Simulation summary

| crystal | space group | functional | result | experiment |
|---|---|---|---|---|
| ZnSnO$_3$ | R3m | HSE06+D3(BJ) | theoretical minimum direct energy gap 0.233 eV | ZnSnO3 (R-3): optical gap 3.7 eV (at an unstated temperature, by optical absorption) |
| HfRhCuAl | F$\bar{4}$3m | DFT-r2SCAN | a 6.227 angstrom; volumetric mass density 10.23 g/cm3; mean nearest-neighbor separation 2.696 angstrom; smallest interatomic separation 2.696 angstrom | - |